Computed values

PBEsol predicts that In2NAs in P3m1 has a volumetric mass density of 6.217 g/cm3, a mean nearest-neighbour distance of 2.290 Å, a cell parameter a of 3.865 Å, a lattice parameter c of 6.577 Å and an In-site bond distance averaged over the first neighbor shell of 2.262 Å.

PBE predicts that trigonal rubidium hexafluorostannate in P$\bar{3}$m1, no. 164 has a volumetric mass density of 4.085 g/cm3, a mean nearest-neighbour distance of 2.232 Å, a cell parameter a of 6.185 Å, a lattice parameter c of 4.952 Å and a mean distance d$_{avg}$ of the 6 nearest atoms from the Sn site of 2.010 Å.

In the lab, unstrained BN (cubic, zincblende, F-43m) shows a density of 3.48 g/cm³ (theoretical density). PBE predicts that BN in F-43m (+1% biaxial strain in the (001) plane) has a volumetric mass density of 3.409 g/cm3, a mean nearest-neighbour distance of 1.578 Å, a distance from nitrogen to the closest atom in its first coordination shell of 1.578 Å, a d$_{max}$ from N to its first coordination shell of 1.578 Å and an out-of-plane strain normal to (001) of -0.431 %.

Experiment gives Sc (P63/mmc) a density of 2.989 g/cm³ (α, 273 K) and a = 3.31, c = 5.28 Å (hexagonal). PBE gives hcp scandium in P6$_{3}$/mmc, no. 194 a volumetric mass density of 3.030 g/cm3, a mean nearest-neighbour distance of 3.216 Å, a cell parameter a of 3.319 Å, a lattice parameter c of 5.166 Å and a mean distance d$_{avg}$ of the 12 nearest atoms from the Sc site of 3.267 Å.

PBEsol predicts that tetragonal strontium hafnium sulfide in P4mm, no. 99 has a volumetric mass density of 4.960 g/cm3, a mean nearest-neighbour distance of 2.563 Å, a cell parameter a of 4.920 Å, a lattice parameter c of 5.010 Å and a mean distance d$_{avg}$ of the 2 nearest atoms from the S site of 2.484 Å.

When RuAs2 (Pnnm) is measured, the density is 8.364 g/cm³ (loellingite, 298 K) and a = 5.41, b = 6.17 Å (on the paper's own axes). PBE predicts that marcasite-type ruthenium diarsenide has a volumetric mass density of 8.093 g/cm3, a mean nearest-neighbour distance of 2.465 Å, a cell parameter a of 5.483 Å, a b lattice parameter of 6.239 Å, a lattice parameter c of 3.010 Å and a mean distance d$_{avg}$ of the 6 nearest atoms from the As site of 2.665 Å.

PBE predicts that orthorhombic Au$_{2}$PbPAs in Amm2, no. 38 has a volumetric mass density of 10.02 g/cm3, a mean nearest-neighbour distance of 2.477 Å, a cell parameter a of 11.64 Å, a b lattice parameter of 3.414 Å, a lattice parameter c of 11.79 Å and a mean distance d$_{avg}$ of the 4 nearest atoms from the As site of 2.405 Å.

PBEsol predicts that tetragonal magnesium cobalt telluride (MgCoTe$_{2}$) in P$\bar{4}$m2, no. 115 (remark: not the ground state) has a volumetric mass density of 5.127 g/cm3, a mean nearest-neighbour distance of 2.543 Å, a cell parameter a of 4.333 Å, a lattice parameter c of 5.839 Å and a mean distance d$_{avg}$ of the 4 nearest atoms from the Co site of 2.463 Å.